DFT results

formula, symmetry, system, theory, result, experimental value
Al2B3N5, I-4m2, "In substitutional on B (site 2 of 2), 16.7% In", HSE06, "lattice parameter a 2.856 Å; c-axis length 20.45 Å; doped-site bond distance d_avg, averaged over the 4 nearest neighbours 2.005 Å; volume change per atom 11.45 %", -
Sn3PtS5Te3, Cm, "Bi substitutional on Sn (site 1 of 3), 1 in 6", rVV10, "lattice parameter a 24.96 Å; length of lattice vector b 3.873 Å; c-axis length 6.753 Å; doped-site bond distance d_avg, averaged over the 6 nearest neighbours 2.939 Å; volume change per atom 0.889 %", -
CuSnBiTe3, P21/m, -, PBEsol, lattice parameter a 9.189 Å; length of lattice vector b 4.250 Å; c-axis length 9.274 Å; volumetric mass density 7.282 g/cm³; average nearest-neighbor distance 2.883 Å; conventional unit cell angle β 102.9 °, -
VMoO5, P4/n, "Fe substitutional on Mo, 1 in 4", PBEsol, "lattice parameter a 6.592 Å; c-axis length 4.378 Å; doped-site bond distance d_avg, averaged over the 4 nearest neighbours 1.837 Å; volume change per atom -0.804 %", -
CaY2Cu, P4/mmm, -, r²SCAN, lattice parameter a 3.541 Å; c-axis length 9.311 Å, -
WAlO4, Cmmm, "B substituting for O (next to 1 Al and 2 W), 12.5% B", r²SCAN, "lattice parameter a 6.330 Å; length of lattice vector b 6.820 Å; c-axis length 2.919 Å; doped-site bond distance d_avg, averaged over the 3 nearest neighbours 2.082 Å; volume change per atom 6.106 %", -
ThCr2Si2-type LaCo2Si2, -, -, r²SCAN, lattice parameter a 3.945 Å; c-axis length 10.28 Å, "a = 4.018, c = 10.08 Å (diffraction)"
Y2RuCo, P4/mmm, -, r²SCAN, lattice parameter a 4.755 Å; c-axis length 3.368 Å, -
InSe, Pmmn, -, r²SCAN, lattice parameter a 4.113 Å; length of lattice vector b 14.78 Å; c-axis length 5.538 Å, -
Ba6ZrO8, I4/mmm, -, r²SCAN, lattice parameter a 7.618 Å; c-axis length 10.77 Å, -
Ru4Al3B2, P4/mmm, -, r²SCAN, lattice parameter a 8.481 Å; c-axis length 2.928 Å, -
ZrAgSn2, P4/mmm, -, r²SCAN, lattice parameter a 4.578 Å; c-axis length 4.088 Å; volumetric mass density 8.462 g/cm³; average nearest-neighbor distance 3.069 Å; mean nearest-neighbour (NN) distance of tin for a coordination number of 12 3.125 Å, -